DFT results

formula & space group & system & method & remark & result & measured \\
\hline
Hf2TiVO8 & Pmm2 & - & DFT-PBEsol & - & density of states within about 0.4 eV of the Fermi energy 0.248 states/eV per atom; spin polarization ratio near the Fermi energy 83.38 %; largest atomic spin magnetic moment 0.918 Bohr magnetons & - \\
TiIn$_2$KCl$_6$ & No. 146 & - & DFT-PBEsol & - & density of states within about 0.2 eV of the Fermi energy 0.695 states/eV per atom; spin polarization ratio near the Fermi energy 100 %; largest atomic spin magnetic moment 0.870 Bohr magnetons & - \\
Ni$_2$SiGe & No. 225 & pressurized to 12 GPa & SCAN & - & density of states within about 0.2 eV of the Fermi energy 0.300 states/eV per atom; mean carrier speed at the Fermi energy 6.891 10⁵ m/s & - \\
CH$_6$BF$_4$N$_3$ & No. 160 & pressurized to 1 GPa & r²SCAN+D3(BJ) & - & calculated electronic band gap 6.2 eV & CH6BF4N3 (R3m) at ambient pressure: optical gap 6.42 eV (UV transmission cut-off edge) \\
C2H6Hg & P21/c & - & DFT (LDA) & - & calculated min. direct gap 4.415 eV & - \\
NiFe$_3$Mn$_4$ & No. 139 & - & HSE12s & - & calculated electronic band gap 0.0 eV & - \\
Ni$_4$Co & No. 166 & ε_[0001] = -1.2%, uniaxial & r²SCAN-L & - & density of states within about 0.2 eV of the Fermi energy 1.240 states/eV per atom; spin polarization ratio near the Fermi energy -75.48 %; largest atomic spin magnetic moment 1.718 Bohr magnetons & - \\
MnTaSe3 & P21/m & at 4 GPa & HSEsol & - & largest atomic spin magnetic moment 4.025 Bohr magnetons & - \\
PbGeAs$_2$O$_8$ & No. 12 & - & DFT-PBEsol & doubtful & hole effective mass (harmonic mean over directions) 1.767 m_0 & - \\
Al$_3$CoHf$_2$ & No. 65 & - & MACE-MPA-0 (machine-learned potential) & - & B$_0$ 125 GPa & - \\
Cu6SnWSe8 & F-43m & - & BEEF-vdW & doubtful: it includes the strain energy of another functional's geometry & ΔH$_f$ -0.3 eV atom⁻¹ & - \\
CaZn2Sn2 & I4/mmm & - & DFT-PBEsol & - & ΔH$_f$ -0.3 eV atom⁻¹ & - \\
AlB2-type TaB$_2$ & - & ε_[11-20] = +1.2%, uniaxial & DFT-r2SCAN & - & lattice constant a 3.100 angstrom; lattice parameter c 3.295 angstrom; D$_{calc}$ 12.19 g/cm^3; mean nearest-neighbour distance 1.997 angstrom; shortest Ta–X distance (X in the first shell) 2.429 angstrom; maximum distance from Ta to its first-shell neighbors 2.440 angstrom & unstrained TaB2 (AlB2 type, P6/mmm): density 12.6 g/cm³ (X-ray density); unstrained TaB2 (P6/mmm): a = 3.098, c = 3.227 Å \\
Ta$_2$O$_5$ & No. 139 & - & r²SCAN+rVV10 & - & electron band mass 0.54 m_0 & - \\
PdPt$_2$LaCa$_2$Ge$_3$ & No. 38 & - & vdW-DF-cx & doubtful: it includes the strain energy of another functional's geometry & ΔH$_f$ -0.9 eV atom⁻¹ & - \\
Co$_2$ZrGe$_3$ & No. 139 & - & PET-OMat-S (machine-learned potential) & - & elastic constant C$_{44}$ 60.83 GPa; Poisson's ratio ν$_H$ in the Hill approximation 0.293; polycrystalline longitudinal elastic wave velocity v$_l$ 5.364 km/s; polycrystalline transverse sound velocity 2.901 km/s; Debye temperature Θ$_D$ from the average sound velocity 386.0 K & - \\
Sc$_2$BeSiN$_4$ & No. 121 & - & DFT-PBEsol & - & hole effective mass (harmonic mean over directions) 1.742 m_0; Voigt–Reuss–Hill shear modulus 45.52 GPa; modulus of elasticity (Hill average) 125.0 GPa; elastic constant C$_{11}$ 200.2 GPa; elastic constant C$_{12}$ 145.0 GPa & - \\
tetragonal TiPbO$_3$ & No. 99 & - & r²SCAN+SOC & doubtful & electron band mass 1.04 m_0 & - \\
Sc6As4TeS & C2/m & -2% uniaxial strain along [001] & DFT-r2SCAN & - & density of states within about 0.4 eV of the Fermi energy 0.341 states/eV per atom; E$_{strain}$ 3.707 meV/atom; tension-positive uniaxial stress -2.825 GPa & - \\
MoW$_2$SiC$_4$ & No. 156 & under biaxial strain of -1% in the (0001) plane & HISS & - & calculated electronic band gap 0.0 eV & - \\
YSbO$_4$ & No. 141 & - & DFT-PBEsol & - & elastic constant C$_{33}$ 283.7 GPa; elastic constant C$_{44}$ 51.57 GPa; Poisson's ratio ν$_H$ in the Hill approximation 0.345; polycrystalline longitudinal elastic wave velocity v$_l$ 6.053 km/s; polycrystalline transverse sound velocity 2.943 km/s; Debye temperature Θ$_D$ from the average sound velocity 402.9 K & - \\
V6WSi & Pm-3 & - & PBEsol+DMFT & - & largest long-lived d-shell local moment in the paramagnetic state 0.165 Bohr magnetons; largest instantaneous d-shell moment m$_{inst}$ 1.866 Bohr magnetons; quasiparticle mass enhancement 1/Z 1.226 & - \\
Mn$_2$Cu$_2$NiO$_6$ & No. 146 & - & PET-OMat-S+D3(BJ) (machine-learned potential) & - & V/N 10 Å³/atom & - \\
CrB-type YGe & Cmcm & - & DFT-HSE06 & - & ΔH$_f$ -1.0 eV atom⁻¹ & - \\